trigonal MnCo₃Ga₂ (P-3m1), +2.4% uniaxial strain along [1-100]; BEEF-vdW; theoretical band gap: 0.0 eV
hexagonal Ta₂Fe₃Co (P6₃/mmc); PBEsol; theoretical band gap: 0.0 eV
monoclinic H₂TeNF₅ (P2₁), at 1.5 GPa; GW (G₀W₀@HSE06); theoretical band gap: 6.8 eV
tetragonal Pt₅CuP (P4/mmm), +1.5% biaxial strain in the (001) plane, other dimensions held; HSE06; theoretical band gap: 0.0 eV
orthorhombic TaMo₆ (Fmmm); HSE06; theoretical band gap: 0.0 eV
rhombohedral SrPdH₆ (R-3m), on the lattice of SrNiH6; DSH; theoretical band gap: 2.8 eV
lonsdaleite (C) (P63/mmc); GFN1-xTB (tight binding); theoretical band gap: 5.7 eV [lab value: C (diamond, Fd-3m): band gap 5.6 eV (0 K)]
orthorhombic MgPb₂SeTe₂ (Immm); HSE06; theoretical band gap: 1.1 eV
Ni4Al (I4/m); MS-PBEl; theoretical band gap: 0.0 eV
orthorhombic ordered MnAl₁.₅Ga₁.₅ (C222), -2.4% biaxial strain in the (001) plane; r2SCAN; theoretical band gap: 0.0 eV
NbMo2S3Te2Se (Cm); HSE06+D3(BJ); theoretical band gap: 0.0 eV
hexagonal SnTe (tin(II) telluride) (P6₃/mmc); PBEsol+SOC; theoretical band gap: 0.0 eV [lab value: SnTe (NaCl type, Fm-3m): band gap 0.18 eV (at L)]
monoclinic ordered Mg₀.₂₅Hg₀.₇₅Se (Pc), +2% uniaxial strain along [001], other dimensions held; BEEF-vdW; theoretical band gap: 0.0 eV
orthorhombic RbAu₂As (Cmcm), on the lattice of CsAu2As; HLE16; theoretical band gap: 1.0 eV
orthorhombic C₆H₁₃ClN₂ (Cmc2₁), at 2 GPa; DD-RSH-CAM; theoretical band gap: 8.4 eV
monoclinic N (nitrogen) (C2/c), at 4 GPa; HSE06+D3; theoretical band gap: 8.9 eV [lab value: N2 (Pa-3): optical gap 8.5 eV (film, 6 K, VUV absorption)]